Calculated properties

Ti3Si5C8 in P3m1 was studied in r²SCAN, where its volume equals 11.4 Å³/atom.

Within TM, lead(II) metavanadate (PbV2O6) in P-31m is found to have a volume of 12.7 Å³/atom.

Al7Ti3 in C2/m ((001) in-plane biaxial strain of -1.2%) was studied in EAM (force field), where its volume equals 16.4 Å³/atom.

LiHf2Cl6 in P-31m (at 1 GPa) was studied in HISS, where its volume equals 21.0 Å³/atom.

In2YRbBr6 in R3 ((10-10) in-plane biaxial strain of +1.6%) was studied in SevenNet-l3i5 (machine-learned potential), where its volume equals 43.1 Å³/atom.

Within HSE, AgAlTe2 in I-42d (-3% biaxial strain in the (100) plane) is found to have a volume of 30.0 Å³/atom. Measurements on unstrained AgAlTe2 (I-42d) find a volume of 29.31 Å³/atom (diffraction).

Zr2WVC4 in R-3m was studied in r²SCAN, where its volume equals 11.2 Å³/atom.

ordered In0.5Ga0.5P0.75Sb0.25 in Cm was studied in SevenNet-0 (machine-learned potential), where its volume equals 25.6 Å³/atom.

Ni3Sb in I4/mmm was studied in HSE, where its volume equals 12.5 Å³/atom. As measured, Ni3Sb (Pmmn) has a volume of 13.02 Å³/atom (diffraction).

Within PET-OMat-S (machine-learned potential), MnRb2CsO4 in I-42m (under 0.5 GPa pressure) is found to have a volume of 22.3 Å³/atom.

γ-Cu3Sn in Fm-3m (at 8 GPa) was studied in r²SCAN, where its volume equals 13.3 Å³/atom. Experimentally, Cu3Sn (Cmcm) at ambient pressure has a volume of 14.27 Å³/atom (293 K, diffraction).

Bi4As3Se in Pm was studied in LDA, where its volume equals 26.8 Å³/atom.

AuSrAs in P-6m2 (under 0.5 GPa pressure) was studied in GGA-PBEsol, where its volume equals 24.0 Å³/atom.

BaCoBi2 in Cmcm (spins alternating (100) planes) was studied in r²SCAN (remark: doubtful: the run may have ended in a false, metastable or unconverged electronic or spin state), where its volume equals 29.5 Å³/atom.

Al4N2AsSb in P3m1 (under 10 GPa pressure) was studied in r²SCAN, where its volume equals 14.5 Å³/atom.

Within SOGGA, Bi2S3 in P21/m is found to have a volume of 27.6 Å³/atom. In experiments on Bi2S3 (Pnma), the volume is 24.91 Å³/atom (diffraction).

Within TM, Zr5HfN6 in P-62m is found to have a volume of 13.1 Å³/atom.

ordered GeSe0.5Te0.5 in Pmn21 was studied in r2SCAN+rVV10, where its volume equals 26.2 Å³/atom.

Within GGA-PBEsol, Mn6S4SeTe in Cm (uniaxial strain ∥ [001]: +0.5%) (remark: not the ground state) is found to have a volume of 22.3 Å³/atom.

Within r²SCAN, LaCoNb2O7Br in P4/mmm (+0.75% biaxial strain in the (001) plane) is found to have a volume of 15.0 Å³/atom.

V2CrBaO8 in P-3m1 was studied in PET-OMat-S (machine-learned potential), where its volume equals 15.9 Å³/atom.

Within r2SCAN+D3(BJ), C7H16F3NO3S in P-1 (at 0.5 GPa) is found to have a volume of 9.0 Å³/atom. Measurements on C7H16F3NO3S (P-1) at ambient pressure find a volume of 10.01 Å³/atom (173 K, diffraction).

BiIrO4 in C2/c was studied in GGA-PBEsol, where its volume equals 12.1 Å³/atom.

vanadium digermanide (VGe2) in Fddd was studied in r2SCAN-L, where its volume equals 14.7 Å³/atom.

ordered Tl2Se2.5Te0.5 in I4/m (under 1.5 GPa pressure) was studied in PET-OMat-S (machine-learned potential), where its volume equals 27.6 Å³/atom.

Within GGA-PBEsol, Mo5AlTi in Fmm2 (under 6 GPa pressure) is found to have a volume of 14.9 Å³/atom.

C2H2Cl4 in P21/c (under 1.5 GPa pressure) was studied in SevenNet-l3i5+D3(BJ) (machine-learned potential), where its volume equals 15.8 Å³/atom.

Within r²SCAN, HfCo2NiO6 in R3 ((0001) in-plane biaxial strain of +0.8%) is found to have a volume of 10.1 Å³/atom.

PtS2Cl6 in P-1 (under 4 GPa pressure) was studied in r2SCAN+D3(BJ), where its volume equals 21.3 Å³/atom.

FeV4O4 in I4/m was studied in r²SCAN, where its volume equals 10.3 Å³/atom.

Within r²SCAN, ordered MnCo2Sn0.75Si0.25 in R-3m is found to have a volume of 12.6 Å³/atom.

ordered Sn0.5Ge0.5Se0.125S0.125Te0.75 in Pm ((001) in-plane biaxial strain of +1%) was studied in GGA-PBEsol, where its volume equals 27.2 Å³/atom.